Computed values

CoAl (R-3m)
functional: r²SCAN+rVV10
magnetic moment per atom: 0.8 μ_B/atom

MnFeGe (P63/mmc)
functional: PBEsol
magnetic moment per atom: 0.9 μ_B/atom

CuMnN2Rb (P-4m2, #115), at 4.5 GPa
functional: LDA
magnetic moment per atom: 0.5 μ_B/atom

H6LaNd (R-3m, #166), -3% uniaxial strain along [11-20]
functional: PBE
magnetic moment per atom: 0.4 μ_B/atom

Ag2Co5Cu (P3m1, #156)
functional: PBE
magnetic moment per atom: 1.0 μ_B/atom

Al6Gd2PtSi4 (R-3m, #166)
functional: PBE+U
magnetic moment per atom: 1.1 μ_B/atom

inverse spinel nickel gallate (Imma, #74)
functional: PBE+U
magnetic moment per atom: 0.0 μ_B/atom

MoNiSi (F-43m, #216)
functional: PBE
magnetic moment per atom: 0.5 μ_B/atom

P2TiV (Imm2, #44), +1.6% biaxial strain in the (010) plane
functional: r2SCAN
magnetic moment per atom: 0.2 μ_B/atom

Co5Fe6Ni (Pmmm, #47), +1.5% shear strain between [010] and [100]
functional: PBEsol
magnetic moment per atom: 2.1 μ_B/atom

L12 Fe3Pt
functional: revPBE
magnetic moment per atom: 2.2 μ_B/atom
lab value: saturation moment per atom 2.2 μB (Cu3Au (L1_2) type, ordered, extrapolated to 0 K, magnetization)

CuAu-I-type MnPd
functional: PBEsol
magnetic moment per atom: 0.0 μ_B/atom

B4CoFe3 (Pm, #6), +2% uniaxial strain along [001]
functional: r2SCAN
magnetic moment per atom: 0.7 μ_B/atom

MnSi (manganese monosilicide) (P213, #198), on the lattice of RhSi
functional: PBE
magnetic moment per atom: 1.0 μ_B/atom
lab value: unstrained MnSi (P213): saturation moment per atom 0.2 μB (below Curie temperature)

LaYV2O6 (P4/mmm)
functional: PBE
remark: not the ground state; doubtful
magnetic moment per atom: 0.3 μ_B/atom

1T-iron(II) chloride (P-3m1, #164), -1% biaxial strain in the (0001) plane
functional: LDA
magnetic moment per atom: 1.3 μ_B/atom
lab value: unstrained FeCl2 (R-3m): saturation moment per atom 1.467 μB (single crystal, in a saturating field, 4.2 K, saturation magnetisation above the metamagnetic transition)

MnMo (R-3m, #166)
functional: LAK
remark: not the ground state
magnetic moment per atom: 1.3 μ_B/atom

O4TaTi (P-4m2, #115)
functional: PBEsol
magnetic moment per atom: 0.1 μ_B/atom

AuNi (R-3m, #166), -3% biaxial strain in the (0001) plane
functional: PBE
magnetic moment per atom: 0.2 μ_B/atom

CCrNTi (Pmmm, #47)
functional: PBEsol
magnetic moment per atom: 0.0 μ_B/atom

NbVZn4 (P63/mmc)
functional: PBE
magnetic moment per atom: 0.0 μ_B/atom

AlBi2FeO6 (R3, #146), +2% biaxial strain in the (0001) plane, other dimensions held
functional: PBEsol
remark: not the ground state
magnetic moment per atom: 0.5 μ_B/atom

CO2V2, two-dimensional (2D) nanosheet
functional: PBEsol
magnetic moment per atom: 0.1 μ_B/atom

Co4Ir2NbW (Amm2, #38)
functional: LDA
remark: doubtful
magnetic moment per atom: 0.0 μ_B/atom